BaCu$_2$GeS$_4$ (P3$_1$21, No. 152) was studied in DFT (r2SCAN), where its volume per atom equals 21.6 Å^3/atom. Experiment gives BaCu2GeS4 (P31) a volume of 21.65 Å³/atom (diffraction).

Within hybrid DFT (HSE06), Na$_2$MgGeO$_4$ (C222$_1$, No. 20) is found to have a volume per atom of 13.7 Å^3/atom.

ScTaFe$_2$ (Fm-3m, No. 225) was studied in DFT (r2SCAN), where its volume per atom equals 14.4 Å^3/atom.

MgHg2Te3 (P3m1) was studied in r2SCAN+rVV10, where its volume per atom equals 34.3 Å^3/atom.

Within DFT (r2SCAN), B$_{11}$C$_{12}$N$_9$ (P-6m2, No. 187) is found to have a volume per atom of 9.5 Å^3/atom.

AgTeO$_3$ (R3, No. 146) was studied in DFT (r2SCAN), where its volume per atom equals 14.5 Å^3/atom.

Within r2SCAN+U+rVV10, potassium permanganate (Pnma) is found to have a volume per atom of 15.0 Å^3/atom. When KMnO4 (Pnma) is measured, the volume is 16.20 Å³/atom (diffraction).

Within r2SCAN+rVV10, BaNbBi (I4/mmm) is found to have a volume per atom of 34.6 Å^3/atom.

Within r2SCAN+rVV10, CsZnScS3 (Cmcm) is found to have a volume per atom of 24.6 Å^3/atom.

Ca$_7$SnGe$_{12}$O$_{32}$ (Cm, No. 8) was studied in hybrid DFT (HSE06), where its volume per atom equals 11.8 Å^3/atom.

Within r2SCAN+U, Sr2AlV2O9 (P21/m) is found to have a volume per atom of 13.4 Å^3/atom.

NaCuZnTe$_2$ (P3m1, No. 156) was studied in SCAN, where its volume per atom equals 25.3 Å^3/atom.

Within HSEsol, CsKNaTlF$_6$ (P-1, No. 2) is found to have a volume per atom of 18.2 Å^3/atom.

In$_2$Mo$_3$O$_{12}$ (Pbcn, No. 60) was studied in hybrid DFT (HSE06), where its volume per atom equals 18.8 Å^3/atom.

ordered CuIn$_{0.5}$Ga$_{0.5}$O$_2$ (P-3m1, No. 164) was studied in DFT (r2SCAN), where its volume per atom equals 12.3 Å^3/atom.

Within r2SCAN+rVV10, Sn4Se3S5 (R3m) is found to have a volume per atom of 24.5 Å^3/atom.